Calculated properties

According to GGA-PBEsol, L12 Rh3Nb (at 7.5 GPa) has a unit-cell parameter a of 3.814 Å, a crystallographic density Dx of 12.02 g/cm3, an avg. NN distance rNN of 2.697 Å and an average distance from the Rh site to its 12 nearest neighbors of 2.697 Å. Experimentally, Rh3Nb (Pm-3m) at ambient pressure has a = 3.857 Å (diffraction). According to GGA-PBE, B2CoNi in P4/mmm, #123 has a crystallographic density Dx of 7.373 g/cm3, an avg. NN distance rNN of 2.150 Å, a unit-cell parameter a of 2.512 Å, a unit cell dimension c of 4.968 Å and an average distance from the B site to its 14 nearest neighbors of 2.312 Å. At the PBE+D3(BJ) level, MgGeN2 in P3m1, #156 (-1.5% biaxial strain in the (0001) plane) shows a mean atomic volume of 11.7 Å³ per atom. According to PBE+D3(BJ), BiSbSTe2 in R3m, #160 (-2.4% biaxial strain in the (0001) plane) has an orientationally averaged effective hole mass (harmonic average) of 0.208 m₀, an energy difference ΔE with respect to the unstrained lattice of 8.496 meV per atom and an average of the two in-plane principal stresses (tension taken as positive) of -1.985 GPa. According to GGA-PBE, AsTaTe4 in Cmmm, #65 (at 1 GPa) has a mean atomic volume of 30.6 Å³ per atom. At the r2SCAN meta-GGA level, BeO in P42/mnm, #136 shows a computed band gap of 8.05 eV. In experiments on BeO (wurtzite, P63mc), the band gap is 10.5 eV (approximate value). At the r2SCAN meta-GGA level, PdCd in P-6m2 shows a C13 of 106.2 GPa, a C33 of 224.7 GPa, a C44 of 48.27 GPa, a ν (Hill average) of 0.372, an aggregate compressional wave velocity VP of 3.886 km s⁻¹ and a transverse elastic wave velocity in the polycrystal of 1.752 km s⁻¹. According to r2SCAN meta-GGA, Sn2GePb2 in Imm2, #44 has a N(E) within ~0.2 eV of EF of 0.179 states/eV per atom. At the PBE+U level, ZrNiLi2O4 in C2/m, #12 shows a largest atomic spin magnetic moment of 1.781 μ_B. According to PET-OMat-S (machine-learned potential), MoHfO5 in C2/m, #12 has a wavenumber of the lowest-lying optical phonon at the Brillouin zone centre (negative if imaginary) of 52.83 cm^-1. At the GGA-PBEsol level, Ag2Li3 in P4/mmm, #123 shows a mean atomic volume of 15.7 Å³ per atom. At the RPBE level, InBaAs in P3m1, #156 (on the lattice of SrInAs) shows a computed band gap of 0.22 eV. At the DFT-LDA level, SnCaO3 in R3m, #160 (at 16 GPa) shows a unit-cell parameter a of 5.480 Å, a unit cell dimension c of 6.814 Å, a crystallographic density Dx of 5.813 g/cm3, an avg. NN distance rNN of 2.029 Å, a smallest first-neighbour distance of oxygen of 1.933 Å and a longest O–neighbour distance in the first coordination sphere of 1.974 Å. In experiments on SnCaO3 (perovskite type, Pnma) at ambient pressure, the density is 5.572 g/cm³ (X-ray cell volume). According to DFT-LDA, ordered TiS1.5Te0.5 in P3m1, #156 (on the lattice of Mo2S3Te) (remark: doubtful) has a N(E) within ~0.4 eV of EF of 0.629 states/eV per atom. According to r2SCAN+rVV10, Al4IrPt3 in R3, #146 (+2% uniaxial strain along [0001], other dimensions held) has a N(E) within ~0.2 eV of EF of 0.447 states/eV per atom, an energy difference ΔE with respect to the unstrained lattice of 5.421 meV per atom and a uniaxial stress (tension positive) of 5.917 GPa. According to PBE+D3(BJ), AgYF2I2 in R3m has an orientationally averaged effective hole mass (harmonic average) of 0.682 m₀. At the vdW-DF-C09 level, ordered TaAs0.5P0.5 in Imm2, #44 (-2% biaxial strain in the (001) plane) shows a mean atomic volume of 16.1 Å³ per atom. According to GW (G0W0@PBE), cubic double perovskite TaYBa2O6 (+2% uniaxial strain along [110]) has a computed Eg^dir of 4.672 eV. In the lab, unstrained TaYBa2O6 (Fm-3m) shows a band gap of 4.6 eV (powder, diffuse reflectance). According to GGA-PBEsol, Co5Re3 in Pmm2, #25 (-1.2% biaxial strain in the (010) plane) has a N(E) within ~0.2 eV of EF of 1.019 states/eV per atom, a spin polarization around the Fermi energy of -22.73 %, a largest atomic spin magnetic moment of 1.283 μ_B, an energy difference ΔE with respect to the unstrained lattice of 6.667 meV per atom and an average of the two in-plane principal stresses (tension taken as positive) of -7.477 GPa. At the GGA-PBE level, GeZrO4 in P21/m, #11 (+2% uniaxial strain along [010], other dimensions held) shows an avg. NN distance rNN of 1.858 Å, a smallest first-neighbour distance of zirconium of 1.935 Å and a longest Zr–neighbour distance in the first coordination sphere of 2.220 Å. At the r2SCAN+rVV10 level, Sn2Cu3Ni3 in R3m, #160 (remark: doubtful: it includes the strain energy of another functional's geometry) shows a formation energy from the elements of -0.03 eV/atom. According to GGA-PBE, Au3Na3Sb2 in R-3m, #166 has a mean atomic volume of 25.7 Å³ per atom. According to PBE+D3(BJ), Bi2S3 in R-3m has a crystallographic density Dx of 6.730 g/cm3, an avg. NN distance rNN of 2.777 Å, a unit-cell parameter a of 4.010 Å, a unit cell dimension c of 27.32 Å and a mean first-shell distance at the S site of 2.847 Å. In the lab, Bi2S3 (bismuthinite, Pnma) shows a density of 6.78 g/cm³. According to HSE06@PBE, Ga2In2Se3Te in Cm, #8 (+1% biaxial strain in the (100) plane) has a computed band gap of 0.52 eV. At the DFT-LDA level, CaCu5-type Co5Y (-1% biaxial strain in the (0001) plane) shows a computed band gap of 0.00 eV. At the SevenNet-l3i5 (machine-learned potential) level, WSiC2 in P63mc, #186 shows a mean atomic volume of 11.5 Å³ per atom. According to GGA-PBEsol, ordered Ga0.75Al0.25As in P3m1, #156 (+1.5% uniaxial strain along [0001], other dimensions held) has a computed band gap of 0.46 eV. As measured, Ga0.75Al0.25As (alloy, F-43m) has a band gap of 1.81 eV (film, 300 K, direct, reflectivity). According to r2SCAN meta-GGA, Sn3Ge2SiN8 in Pm, #6 (+2% biaxial strain in the (001) plane) has a longest N–neighbour distance in the first coordination sphere of 2.103 Å and a relative change in the (001) interplanar spacing of -1.961 %. According to r2SCAN meta-GGA, SnWO5 in Pmc21 has an orientationally averaged effective hole mass (harmonic average) of 4.742 m₀. According to PET-OMat-S (machine-learned potential), Fe3Mn in P4/mmm, #123 has a structural energy difference relative to the Cmmm form of 6.17 meV per atom. At the MACE-MPA-0 (machine-learned potential) level, Pb2ZrSnO6 in P4/mmm shows a mean atomic volume of 14.4 Å³ per atom. At the MACE-MPA-0 (machine-learned potential) level, ZrAl2CaO6 in P4/mmm, #123 shows a C44 of 133.5 GPa.